{"compound": "SnS2", "space_group": "No. 227", "system": "ε_[110] = -1%, uniaxial", "method": "r2SCAN meta-GGA", "remark": "without LO-TO splitting", "ω_max(Γ) [cm^-1]": 323, "expt.": "unstrained SnS2 (P-3m1): highest zone-centre phonon 339 cm⁻¹ (single crystal, room-temperature far-infrared reflectivity)"}
{"compound": "Co3NiSi8", "space_group": "No. 65", "system": "biaxially strained by +2% in the (010) plane", "method": "GGA-PBE", "atomic volume [A^3/atom]": 13}